{"compound": "zincblende indium(III) phosphide", "measured": "volume 25.03 Å³/atom (diffraction)", "method": "DFT (PBEsol)", "average volume per atom [Å³/atom]": 25}
{"compound": "Mo1 Si6 W2", "space_group": "C222", "method": "r2SCAN meta-GGA", "average volume per atom [Å³/atom]": 13}
{"compound": "Lu2 O2 S1", "space_group": "Ima2", "method": "MACE-MPA-0+D3(BJ) (machine-learned potential)", "average volume per atom [Å³/atom]": 16}
{"compound": "Nb1 Se2 Te2 W1", "space_group": "P3m1", "method": "rVV10", "average volume per atom [Å³/atom]": 25}
{"compound": "Al1 In1 N2", "space_group": "P-4m2", "method": "PET-OMat-S+D3(BJ) (machine-learned potential)", "average volume per atom [Å³/atom]": 13}
{"compound": "Ge3 O8 Si1", "space_group": "P2/m", "method": "r2SCAN meta-GGA", "average volume per atom [Å³/atom]": 9}
{"compound": "Fe2 Pd1 Pt1", "space_group": "Pmmm", "method": "EAM (force field)", "average volume per atom [Å³/atom]": 13}
{"compound": "Ge1 Hf1 O7 Y2", "space_group": "Cm", "method": "MACE-MPA-0 (machine-learned potential)", "average volume per atom [Å³/atom]": 16}